{"formula": "Pt3ZnO6", "sg": "Cmmm", "xc": "DFT (PBEsol)", "atomic volume [Å3/atom]": 11}
{"formula": "tetragonal Al2In2PAs3", "sg": "P-4m2, #115", "case": "+2% biaxial strain in the (110) plane", "xc": "HSE12", "atomic volume [Å3/atom]": 25}
{"formula": "tetragonal TiVCN", "sg": "I41md, #109", "xc": "DFT (PBEsol)", "atomic volume [Å3/atom]": 9}
{"formula": "triclinic SbI3Br2Cl6", "sg": "P-1, #2", "case": "at 3 GPa", "xc": "r2SCAN+D3(BJ)", "atomic volume [Å3/atom]": 28}
{"formula": "trigonal PtZrS2Te2", "sg": "P3m1, #156", "xc": "r2SCAN+rVV10", "atomic volume [Å3/atom]": 26}
{"formula": "orthorhombic CuPt2Ta", "sg": "Pmmm, #47", "xc": "DFT (r2SCAN)", "atomic volume [Å3/atom]": 15}
{"formula": "cubic RhNb3", "sg": "Pm-3n, #223", "xc": "DFT-LDA", "atomic volume [Å3/atom]": 16, "expt.": "volume = 16.73 Å³/atom (diffraction)"}
{"formula": "rhombohedral Al5P2As2Bi", "sg": "R3m, #160", "case": "-1.5% biaxial strain in the (0001) plane", "xc": "DFT (PBEsol)", "atomic volume [Å3/atom]": 23}
{"formula": "cubic antiperovskite Ca3GeO", "xc": "DFT (r2SCAN)", "atomic volume [Å3/atom]": 21, "expt.": "volume = 21.14 Å³/atom (diffraction)"}
{"formula": "monoclinic Sn2Zn2Sb3P", "sg": "C2, #5", "xc": "DFT-LDA", "atomic volume [Å3/atom]": 28}
{"formula": "tetragonal ZnCdMg2Te4", "sg": "P-4m2, #115", "case": "at 3 GPa", "xc": "DFT (PBEsol)", "atomic volume [Å3/atom]": 30}
{"formula": "tetragonal TaAlO4", "sg": "I41md, #109", "xc": "PBEsol0+SOC", "atomic volume [Å3/atom]": 10, "expt.": "TaAlO4 (C2/m): volume = 11.73 Å³/atom (diffraction)"}
{"formula": "tetragonal CdSiN2", "sg": "I-42d, #122", "case": "+1.2% biaxial strain in the (001) plane", "xc": "hybrid DFT (HSE06)", "atomic volume [Å3/atom]": 12}
{"formula": "Ti2Pt2GeSn", "sg": "R3m", "xc": "PET-MAD-S 1.6 (machine-learned potential)", "atomic volume [Å3/atom]": 19}
{"formula": "ZrTaNbRu3", "sg": "P4mm", "xc": "DFT (r2SCAN)", "atomic volume [Å3/atom]": 16}
{"formula": "monoclinic PtHf", "sg": "P21/m, #11", "xc": "DFT (r2SCAN)", "atomic volume [Å3/atom]": 19, "expt.": "PtHf (Pm-3m): volume = 16.85 Å³/atom (diffraction)"}
{"formula": "Rh3NiAl2", "sg": "P4/mmm", "xc": "DFT (PBEsol)", "atomic volume [Å3/atom]": 13}
{"formula": "rhombohedral ZrLaN2", "sg": "R-3m, #166", "xc": "r2SCAN+D3(BJ)+SOC", "atomic volume [Å3/atom]": 14}
{"formula": "cubic Ni2Ti", "sg": "Fd-3m, #227", "case": "-1.6% uniaxial strain along [001]", "xc": "DFT (r2SCAN)", "atomic volume [Å3/atom]": 12}
{"formula": "tetragonal ScSi2TaO8", "sg": "I-4m2, #119", "xc": "DFT (r2SCAN)", "atomic volume [Å3/atom]": 10}
{"formula": "orthorhombic IrTi", "sg": "Cmmm, #65", "case": "-1.5% biaxial strain in the (001) plane", "xc": "vdW-DF-C09", "atomic volume [Å3/atom]": 14, "expt.": "unstrained IrTi (P4/mmm): volume = 15.21 Å³/atom (diffraction)"}
{"formula": "trigonal Ga2LaSi2", "sg": "P-3m1, #164", "xc": "AM05", "atomic volume [Å3/atom]": 21}
{"formula": "ZnTeO4", "sg": "P2/c", "case": "at 8 GPa", "xc": "r2SCAN+D3(BJ)-ATM", "atomic volume [Å3/atom]": 11}
{"formula": "tetragonal PdZr2Hf", "sg": "P4/mmm, #123", "xc": "SevenNet-0 (machine-learned potential)", "atomic volume [Å3/atom]": 21}
{"formula": "monoclinic IrW7", "sg": "C2/m, #12", "xc": "r2SCAN+SOC", "atomic volume [Å3/atom]": 16}
{"formula": "orthorhombic Ag2Ni2CaSrSi4", "sg": "C222, #21", "xc": "vdW-DF-cx", "atomic volume [Å3/atom]": 18}
{"formula": "tetragonal ZnCdTl2F6", "sg": "P4/mmm, #123", "xc": "optB88-vdW", "atomic volume [Å3/atom]": 16}
{"formula": "NaC2O2", "sg": "C2/m", "xc": "AM05", "remark": "doubtful", "atomic volume [Å3/atom]": 13}
{"formula": "tetragonal YLaSbC2", "sg": "I4mm, #107", "xc": "DFT (r2SCAN)", "atomic volume [Å3/atom]": 22}
{"formula": "MgSbS2Br", "sg": "C2/m", "xc": "hybrid DFT (HSE06)", "atomic volume [Å3/atom]": 24}
{"formula": "Ag4SiGeTe6", "sg": "Cm", "xc": "PET-OMat-S (machine-learned potential)", "atomic volume [Å3/atom]": 32}
{"formula": "ZnTiF6", "sg": "R-3", "xc": "PET-MAD-S 1.6 (machine-learned potential)", "atomic volume [Å3/atom]": 13}